Calculated properties

compound & space group & case & theory & remark & result & measured \\
\hline
Al3PAs2 & P3m1 & (10-10)-plane biaxial strain: +2%, cell clamped out of plane & DFT (PBEsol) & - & average nearest-neighbor distance 2.440 Å; smallest first-neighbour distance of aluminum 2.411 Å; longest center-to-vertex distance in the Al coordination polyhedron 2.501 Å & - \\
BaSrF4 & P4/mmm & - & DFT (PBE) & - & mixing energy relative to SrF2 and BaF2 in the Fm-3m structure 17.26 meV/atom & - \\
double perovskite Rb2NaInF6 & - & - & PET-OMAD-S (machine-learned potential) & - & bulk modulus B 39 GPa & - \\
Al3N2P & P3m1 & - & DFT (PBEsol) & - & electron-phonon resistivity at 300 K 42.6 micro-ohm cm & - \\
K2AuP & Cmcm & - & PET-OMAD-S (machine-learned potential) & - & bulk modulus B 22 GPa & - \\
potarite (PdHg) & P4/mmm & - & DFT (PBEsol) & - & density ρ 14.93 g/cm^3; average nearest-neighbor distance 2.839 Å; cell length a 3.023 Å; c 3.735 Å; average distance from the Hg site to its 12 nearest neighbors 2.900 Å & density 15.03 g/cm³ (potarite, calculated from X-ray cell), a = 3.021, c = 3.707 Å (diffraction) \\
TiW2 & I4/mmm & - & DFT (PBEsol) & - & N(E) within ~0.2 eV of E_F 0.937 states/eV per atom; Fermi-surface average of v_F 4.466 10⁵ m/s; polarization-averaged intraband plasma energy 6.429 eV; Drude ħω_p (ab-plane component) 7.150 eV; ħω_p,c 4.666 eV; orientation-averaged ρλ product 6.601 10⁻¹⁶ Ω m² & - \\
rock-salt SrS & Fm-3m & +1.2% biaxial strain in the (001) plane & DFT (PBEsol) & doubtful & effective mass of electrons 0.41 m0 & - \\
zinc blende cadmium sulfide & F-43m & - & DFT (PBEsol) & - & average lattice thermal conductivity at 300 K 15.92 W/m·K; average lattice thermal conductivity of the isotopically pure crystal at 300 K 16.82 W/m·K & CdS (P63mc): thermal conductivity 20 W/(m K) (283 K, handbook value) \\
rock salt strontium selenide & - & - & DFT (PBEsol) & - & bulk modulus B 45 GPa & bulk modulus 46.7 GPa (298 K, isothermal) \\
A15 Mo3Al & Pm-3n & - & DFT (PBE) & doubtful: it includes the strain energy of another functional's geometry & enthalpy of formation -0.21 eV atom⁻¹ & - \\
Ta3HfC4 & P4/mmm & - & DFT (PBEsol) & - & N(E) within ~0.2 eV of E_F 0.308 states/eV per atom; Hill shear modulus 219.3 GPa; isotropic Young's modulus in the Voigt–Reuss–Hill (VRH) scheme 536.2 GPa; elastic stiffness coefficient c11 596.5 GPa; elastic stiffness coefficient c12 234.0 GPa; elastic stiffness coefficient c13 137.1 GPa & - \\
InGaO2 & R-3m & - & DFT (PBEsol) & - & V/N 12.7 Å³/atom & - \\
3C-silicon carbide & - & +1.5% (110) biaxial strain & GFN1-xTB (tight binding) & - & V/N 11.5 Å³/atom & unstrained SiC (F-43m): volume 10.35 Å³/atom (diffraction) \\
HfTiC2 & P4/mmm & - & DFT (PBEsol) & without LO-TO splitting & top zone-centre optical mode 653 cm⁻¹ & - \\
MoAl3 & Pm-3m & - & SevenNet-0 (machine-learned potential) & - & enthalpy of formation -0.32 eV atom⁻¹ & - \\
KLiSe & P4/nmm & - & DFT (LDA) & - & V/N 22.5 Å³/atom & volume 24.62 Å³/atom (diffraction) \\
Li2PdGa & F-43m & - & DFT (PBEsol) & - & density ρ 5.821 g/cm^3; average nearest-neighbor distance 2.601 Å; cell length a 6.008 Å; average distance from the Ga site to its 8 nearest neighbors 2.601 Å & - \\
rutile germanium dioxide & P4_2/mnm & -1.5% (001) biaxial strain & DFT (PBEsol) & - & bulk modulus B 258 GPa & GeO2 (rutile type, P42/mnm): bulk modulus 265 GPa (K' fixed at 4, high-pressure X-ray diffraction) \\
diamond-cubic Ge & Fd-3m & at 4 GPa & Tersoff (force field) & - & V/N 21.6 Å³/atom & Ge (Fd-3m) at ambient pressure: volume 22.64 Å³/atom (298 K, diffraction) \\
B2 PdCu & Pm-3m & - & CHGNet 0.3.0 (machine-learned potential) & - & V/N 13.7 Å³/atom & volume 13.34 Å³/atom (diffraction) \\
W2MoC3 & P-6m2 & - & DFT (PBEsol) & - & elastic stiffness coefficient c33 955.6 GPa; elastic stiffness coefficient c44 304.6 GPa; polarization-averaged intraband plasma energy 3.635 eV; Drude ħω_p (ab-plane component) 3.759 eV; ħω_p,c 3.375 eV; orientation-averaged ρλ product 21.01 10⁻¹⁶ Ω m² & - \\
TlCu2Se2 & I4/mmm & - & PET-OMAD-S (machine-learned potential) & - & elastic stiffness coefficient c44 17.27 GPa; Poisson's ratio (Voigt–Reuss–Hill average) 0.326; longitudinal wave velocity of the polycrystalline aggregate 2.890 km/s; isotropic aggregate V_S 1.468 km/s; Debye temperature Θ_D from the average sound velocity 180.1 K & - \\
Mg2ZnTe3 & I-4m2 & - & PET-OMAD-S (machine-learned potential) & - & Hill shear modulus 14.16 GPa; isotropic Young's modulus in the Voigt–Reuss–Hill (VRH) scheme 37.86 GPa; elastic stiffness coefficient c11 61.34 GPa; elastic stiffness coefficient c12 21.06 GPa; elastic stiffness coefficient c13 32.67 GPa; elastic stiffness coefficient c33 52.36 GPa & - \\